Calculated properties

Crystal, Symmetry, Case, Method, Calculated band gap [eV], measured
cubic gallium antimonide, -, +2% (110) biaxial strain, mBJ, 0.50, unstrained GaSb (F-43m): band gap 0.67 eV
3C-gallium phosphide, -, at a pressure of 4 GPa, GW (G0W0@PBE), 2.10, GaP (F-43m) at ambient pressure: band gap 2.26 eV (300 K)
α-MgH2, P42/mnm, -, HSE06@PBE, 4.76, -
RbYS2, R-3m, +0.8% biaxial strain in the (0001) plane, mBJ, 3.41, "RbYS2 (R-3m): band gap 4.04 eV (doped, band edge in photoluminescence excitation)"
AlB2-type TiB2, P6/mmm, +2.4% uniaxial strain along [1-100], PBE, 0.00, "unstrained TiB2 (P6/mmm): band gap 0 eV (a metal, no gap)"
MgAl2O4 spinel, Fd-3m, "-4.5% biaxial strain in the (001) plane, other dimensions held", PBE0@PBE, 8.74, -
Ta3ZrC4, No. 221, -, r2SCAN, 0.00, -
B1 thallium chloride, -, -, PBEsol, 2.09, TlCl (Pm-3m): band gap 3.22 eV (indirect)